Computed values

## CuNbO3 in C2/m, +1.5% uniaxial strain along [001], other dimensions held
r²SCAN results
mean nearest-neighbour distance: 1.851 Å
distance from copper to the closest atom in its first coordination shell: 1.805 Å
maximum distance from Cu to its first-shell neighbors: 1.888 Å

## Ta2SiC in P6_3/mmc, #194, on the lattice of Zr2SiC
r²SCAN results
density of electronic states g(E) within roughly 0.2 eV on either side of the Fermi level: 0.381 states/eV per atom

## krypton in Im-3m, #229, at 2 GPa
r2SCAN+D3(BJ) results
volume: 36 Å3/atom

## LaZn5 in F-43m, #216
HSE06 results
theoretical bandgap energy: 0.0 eV

## magnesium metasilicate post-perovskite in Cmcm, #63, at 1.5 GPa
r²SCAN results
optical reflectivity at a wavelength of 589 nm: 7.590 %
index of refraction at 589 nm: 1.760
optical constant k at λ = 589 nm: 0.000
index of refraction at 193 nm: 1.968
optical constant k at λ = 193 nm: 0.049
observed: MgSiO3 (enstatite (orthorhombic)) at ambient pressure: refractive index = 1.65 (at 589 nm, single value)

## Hf2Ag5 in I4/mmm, #139
MS-B86bl results
density of electronic states g(E) within roughly 0.2 eV on either side of the Fermi level: 0.355 states/eV per atom

## nitrogen dioxide in P-1, #2, at 1.5 GPa
rVV10 results
theoretical direct gap E_g,dir: 2.112 eV

## BiSbSe3, 2D form
GGA-PBEsol results
reciprocal of the direction-averaged inverse hole effective mass: 0.637 mₑ

## CmPd3 in Pm-3m, #221, +3% uniaxial strain along [110]
rVV10 results
density of electronic states g(E) within roughly 0.4 eV on either side of the Fermi level: 0.529 states/eV per atom
highest spin magnetic moment among all atomic sites: 6.629 μB

## Ba2InMnO5 in Ima2, #46
PBE+U results
enthalpy of formation: -2.5 eV/atom

## antiferrodistortive strontium titanium oxide
SevenNet-l3i5+D3(BJ) (machine-learned potential) results
volume: 12 Å3/atom
observed: volume = 11.84 Å³/atom (diffraction)

## K2Mg2SbBi in I-4m2, #119
GGA-PBEsol results
electron effective mass: 0.10 mₑ